First-principles data

crystal  space group  case  method  result  measured
N  P21  at 4 GPa  HSE06+D3  theoretical smallest direct gap 8.829 eV  N2 (Pa-3): optical gap 8.5 eV (film, 6 K, VUV absorption)
TiSn2S4Se2  Cm  -  CAM-B3LYP  theoretical smallest direct gap 4.282 eV  -
CdZnSSe  P63mc  -  WC  theoretical smallest direct gap 0.967 eV  Cd0.5Zn0.5S0.5Se0.5 (wurtzite, P63mc): band gap 2.45 eV (film, 300 K, optical transmission)
Te2Se  R3m  (0001) biaxial strain, ε = -2.4%  r2SCAN+D3(BJ)  theoretical smallest direct gap 0.878 eV  -
GaBN2  P3m1  -  QSGW  theoretical smallest direct gap 5.561 eV  -
ScSiO  R-3m  on the lattice of YSiO  PBE0-1/3  theoretical smallest direct gap 2.267 eV; median energy of the optical transitions 4.842 eV  -
stannite ZnCu2GeSe4  -  at 0.5 GPa  HSEsol  theoretical smallest direct gap 0.776 eV  ZnCu2GeSe4 (I-4) at ambient pressure: band gap 1.38 eV (powder, diffuse reflectance)
ZrSrTeO6  P312  -  HSE06  theoretical smallest direct gap 4.714 eV; median energy of the optical transitions 11.23 eV  -
CaBr2  R-3m  with the lattice vectors of SrBr2  HSE06  theoretical smallest direct gap 5.239 eV  -
HgNaN3O6  R3  -  HSE06  theoretical smallest direct gap 3.191 eV  -
Cu2CaSrAs2  P-3m1  -  HSE06  theoretical smallest direct gap 1.022 eV  -
PtZrS4  P2/m  -0.5% axial strain in the [001] direction  optB88-vdW  theoretical smallest direct gap 0.910 eV  -
Ga2CuPS2  I-4m2  +4.5% axial strain in the [001] direction  PBEsol  theoretical smallest direct gap 0.457 eV  -
BiGaCd2O6  R3  with the lattice vectors of Mg2GaBiO6  PBEsol+D3(BJ)  theoretical smallest direct gap 0.233 eV  -
C6H12Se2  P-1  at 0.5 GPa  r2SCAN+D3(BJ)-ATM  theoretical smallest direct gap 2.065 eV  -
TlBa2PCl2  P-6m2  -1.5% axial strain in the [1-100] direction  GW (G0W0 from LDA)  theoretical smallest direct gap 1.401 eV  -
C10H8N2S  P-1  at 1.5 GPa  rVV10  theoretical smallest direct gap 2.980 eV  -
Hg3BeS4  P-43m  +2.4% biaxial strain parallel to (001), zero out-of-plane strain  PBEsol+D3(BJ)  theoretical smallest direct gap 0.360 eV  -
Ag2O3  Fdd2  [010]–[001] shear strain: +1.12%  HSE06  theoretical smallest direct gap 2.061 eV; energy relative to the unstrained cell 0.277 meV/atom; shear stress 0.629 GPa  -
SnCaF6  Fm-3m  -  OFR2  theoretical smallest direct gap 5.771 eV  -
AgMgCl3  R-3  -  r2SCAN+D3(BJ)  theoretical smallest direct gap 3.638 eV  -
ZnNa2Br4  Cmmm  -  r2SCAN  theoretical smallest direct gap 3.851 eV  -
TiAgLaO4  P4/nmm  at 12 GPa  r2SCAN  theoretical smallest direct gap 3.184 eV  -
C6H18Si2Te  C2/c  -  LDA  theoretical smallest direct gap 3.748 eV  -